According to SCAN, Hf2CSn MAX phase has an average DOS within approximately ±0.4 eV of the Fermi level of 0.337 states/eV per atom.
At the LAK level, Hf2TiN3 (space group P-3m1) shows an average DOS within approximately ±0.4 eV of the Fermi level of 0.330 states/eV per atom.
According to PBE, Br substituting for Cl in a sheet of ZrNCl (1 in 8) (remark: doubtful) has a conduction band minimum below the vacuum level of 4.6 eV.
According to PBE+D3(BJ), the Ga3Al2PAs4(11-20) surface (space group R3m) (8.1 Å slab) (remark: doubtful: it includes the strain energy of another functional's geometry) has a surface energy γ of 0.9 J/m².
According to HSE06@PBE, the (100) surface of MgZnF4 (space group Cmmm) (13.4 Å film) has a VBM depth below vacuum of 10.9 eV.
According to PBE, the PdSeS(001) surface (space group P21/c) (5.7 Å slab) (remark: doubtful: it includes the strain energy of another functional's geometry) has a surface energy γ of 0.5 J/m².
At the MACE-MPA-0 (machine-learned potential) level, In2Ga3AlAsP5 (space group Cm) shows a VRH shear modulus G of 35.74 GPa, a polycrystalline Young's modulus (Hill) of 92.46 GPa, a highest Gamma-point phonon wavenumber of the calculated cell of 408.4 1/cm, a mixing energy relative to In2Ga3AlP6 and In2Ga3AlAs6 in the Cm structure of 6.016 meV per atom, a polycrystalline Poisson's ratio ν (Hill average) of 0.293 and an empirical-model Hv of 5.397 GPa.
At the vdW-DF-cx level, a sheet of 1T-HfS2 (space group P-3m1) (1 layer) shows a cleavage energy of 0.4 J/m².
At the PBEsol level, rocksalt ZnO shows a mean atomic volume of 10 Å3/atom. Measurements on ZnO (P63mc) find a volume of 11.80 Å³/atom (diffraction).
According to HSE06@PBE, the 3C-GaP(110) surface (7.7 Å slab) has a conduction band minimum below the vacuum level of 3.9 eV. Measurements on the (110) surface of GaP (F-43m) find an electron affinity of 3.74 eV ((110) face, photoemission ionisation energy less the band gap).
According to PET-OMat-S (machine-learned potential), titanium-site molybdenum (MoTi) in SiTiN2 (space group R-3m) (1 of 7 replaced) has a substitution energy E_sub of 2.1 eV.
At the PET-OMat-S (machine-learned potential) level, a neutral silver vacancy (VAg) in SrAgNiAs2 (space group I-4m2) ((001) biaxial strain ε = +2%, 25-atom cell, relative to the pure elements) shows a defect formation energy of -0.5 eV.
According to LDA, a freestanding sheet of rhombohedral Bi2Se3 (1L nanosheet) has a computed minimum vertical band gap of 1.213 eV. In the lab, Bi2Se3 (tetradymite-type, 2 quintuple layers, R-3m) shows an optical gap of 0.8 eV (few layers, film, 2 layers, optical absorption).
According to PBEsol, Ba2CoO4 (space group Pnma) (remark: not the ground state) has a largest local magnetic moment (spin contribution) of 2.736 Bohr magnetons. Experiment gives Ba2CoO4 (P21/c) an ordered moment of 2.69 μB (for Co, at 5 K, by neutron diffraction, on a single crystal).
According to PBE, a neutral cobalt vacancy (VCo) (site 1 of 2) in FeCo2Ni (space group I-4m2) (32 atoms/cell) has an average DOS within approximately ±0.4 eV of the Fermi level of 1.017 states/eV per atom, a near-E_F spin polarization of -47.05 %, a cell spin magnetic moment of 49.27 Bohr magnetons and a largest local magnetic moment (spin contribution) of 2.643 Bohr magnetons.
According to LDA, a sheet of AlCl3 (space group C2/m) (2 layers) has a VBM depth below vacuum of 7.7 eV.